Formula, Symmetry, Theory, Result, measured
orthorhombic LuCoSn, Pnma, r2SCAN, largest local spin moment inside an integration sphere 1.50 μB; splitting between spin-up and spin-down bands averaged over the top 1 eV of filled states 0.045 eV; avg. spin splitting (CBM to CBM + 1 eV) 0.060 eV; highest degree of spin polarisation of an electric current 6 %; total energy of the lowest non-AM ordering minus that of the lowest AM ordering 1.8 meV per magnetic atom, -
monoclinic LiCuMn2O6, Cm, r²SCAN+U, largest local spin moment inside an integration sphere 2.54 μB, -
orthorhombic VPd2, Immm, r2SCAN, largest local spin moment inside an integration sphere 1.56 μB, -
triclinic Ag2CuAuF6, P-1, r2SCAN, largest local spin moment inside an integration sphere 0.72 μB, -
MnHfTaO6, P42nm, r²SCAN+U, largest local spin moment inside an integration sphere 3.41 μB; total energy of the lowest non-AM ordering minus that of the lowest AM ordering -10 meV per magnetic atom, -
tetragonal CrZn2Ga, P4/mmm, r2SCAN, largest local spin moment inside an integration sphere 3.25 μB, -
monoclinic K3Mg2USe6, C2/m, r²SCAN+rVV10, largest local spin moment inside an integration sphere 1.35 μB, -
orthorhombic LaFeO3, Pnma, r²SCAN+U, largest local spin moment inside an integration sphere 3.93 μB; splitting between spin-up and spin-down bands averaged over the top 1 eV of filled states 0.012 eV; avg. spin splitting (CBM to CBM + 1 eV) 0.005 eV; total energy of the lowest non-AM ordering minus that of the lowest AM ordering 33 meV per magnetic atom, "ordered moment 4 μB (for Fe, 290 K, neutron powder diffraction)"